DFT results

Formula; Space group; Functional; Result; observed
dititanium nitride; P-31m, no. 162; LDA; V/N 11.6 Å³/atom; Ti2N (I41/amd): volume 12.58 Å³/atom (diffraction)
Ca2RuZn3; R-3m; vdW-DF-C09; V/N 18.1 Å³/atom; -
CaZrIr2Al; I-4m2, no. 119; PBEsol; E_f -0.68 eV/atom; -
ZrPd6Pt2; Immm, no. 71; r2SCAN; V/N 15.5 Å³/atom; -